{"compound": "BeZn3Te4", "space_group": "P-43m, No. 215", "system": "-1.5% biaxial strain in the (001) plane", "method": "BLYP+D3(BJ)-ATM", "energy relative to the unstrained cell [meV/atom]": 2.773, "mean in-plane stress, positive in tension [GPa]": -1.141}
{"compound": "YTl2BiS4", "space_group": "P2/m, No. 10", "method": "SevenNet-0 (machine-learned potential)", "shear modulus (Hill average) [GPa]": 16.58, "Young's modulus (Hill average) [GPa]": 44.05, "Poisson's ratio (Hill average)": 0.328, "longitudinal speed of sound in a polycrystal [km/s]": 3.198, "transverse speed of sound in a polycrystal [km/s]": 1.617, "elastic Debye temperature [K]": 179.2}
{"compound": "ZrTiTa2Mo6", "space_group": "Amm2, No. 38", "method": "r²SCAN+SOC", "density of states within about 0.2 eV of the Fermi level [states/eV per atom]": 0.834}
{"compound": "CsNa2Sc3Se6", "space_group": "Cm, No. 8", "method": "AM05", "formation energy [eV per atom]": -1.49}
{"compound": "Mg4IrAuSn2", "space_group": "P-6m2, No. 187", "method": "rVV10", "density of states within about 0.2 eV of the Fermi level [states/eV per atom]": 0.311}
{"compound": "β-CoGa", "system": "+1% biaxial strain in the (111) plane", "method": "r²SCAN-L", "density of states within about 0.2 eV of the Fermi level [states/eV per atom]": 0.708, "mean Fermi velocity [10⁵ m/s]": 2.520, "energy relative to the unstrained cell [meV/atom]": 1.989, "mean in-plane stress, positive in tension [GPa]": 3.833}
{"compound": "ordered PdIn0.5Al0.5", "space_group": "Fm-3m, No. 225", "method": "TPSS", "volume [Å³ per atom]": 16.0}
{"compound": "ordered LaGe0.5Si0.5", "space_group": "Pmc2_1, No. 26", "method": "DFT (r2SCAN)", "electron-phonon coupling constant λ": 0.534, "electrons' mean free path at 300 K [nm]": 2.949}
{"compound": "LiCdAs", "space_group": "P6_3mc, No. 186", "method": "PET-MAD-S 1.6 (machine-learned potential)", "formation energy [eV per atom]": -0.53}
{"compound": "ZnFeP2O7", "space_group": "P1, No. 1", "method": "SevenNet-l3i5 (machine-learned potential)", "bulk modulus [GPa]": 69}
{"compound": "Y2Ge2O7", "space_group": "C2/m, No. 12", "system": "+2% biaxial strain in the (001) plane", "method": "DFT-PBEsol", "remark": "without LO-TO splitting", "highest zone-center phonon frequency [cm⁻¹]": 911}
{"compound": "Rb4RuO4", "space_group": "C2/m, No. 12", "system": "+1.12% shear strain between [100] and [010]", "method": "r²SCAN+D3(BJ)-ATM", "largest spin moment on one atom [μB]": 1.125, "energy relative to the unstrained cell [meV/atom]": 0.072, "shear stress [GPa]": 0.099}
{"compound": "2H-VSe2", "space_group": "P63/mmc", "method": "optB88-vdW", "net magnetic moment [μB per atom]": 0.31}
{"compound": "Mg2Zn3STe4", "space_group": "R3m", "method": "r²SCAN+SOC", "remark": "doubtful: it includes the strain energy of another functional's geometry", "formation energy [eV per atom]": -0.84}
{"compound": "CuAgAl2C2O2Cl8", "space_group": "P1, No. 1", "method": "HSE06+D3(BJ)", "calculated band gap [eV]": 5.41}
{"compound": "β-Y2Si2O7", "system": "+0.75% biaxial strain in the (100) plane", "method": "DFT (r2SCAN)", "energy relative to the unstrained cell [meV/atom]": 0.918, "mean in-plane stress, positive in tension [GPa]": 1.506}
{"compound": "VMo3N4", "space_group": "P-3m1", "method": "DFT (LDA)", "formation energy [eV per atom]": -1.02}
{"compound": "VMoN", "space_group": "P4/nmm, No. 129", "method": "rVV10", "calculated band gap [eV]": 0.00}
{"compound": "chalcopyrite CuAlTe2", "method": "PBEsol+U", "static dielectric constant": 10.6}
{"compound": "Hf2WAl3", "space_group": "R-3m, No. 166", "method": "rev-vdW-DF2", "formation energy [eV per atom]": -0.38}
{"compound": "Ca2MgPAs", "space_group": "Cmc2_1, No. 36", "system": "+1.6% biaxial strain in the (010) plane", "method": "DFT (r2SCAN)", "energy relative to the unstrained cell [meV/atom]": 3.935, "mean in-plane stress, positive in tension [GPa]": 1.578}
{"compound": "Ta2NbCN2", "space_group": "Ama2, No. 40", "method": "DFT (r2SCAN)", "density of states within about 0.4 eV of the Fermi level [states/eV per atom]": 0.224}
{"compound": "ZnMoO4", "space_group": "P2_1/c, No. 14", "method": "DFT-PBEsol", "calculated smallest direct gap [eV]": 4.210, "lab value": "ZnMoO4 (P2/c): optical gap = 3.17 eV (at an unstated temperature, by optical absorption, on a powder of microcrystals)"}
{"compound": "RbAgSc2S4", "space_group": "P-6m2, No. 187", "method": "hybrid DFT (HSE06)", "calculated band gap [eV]": 2.75}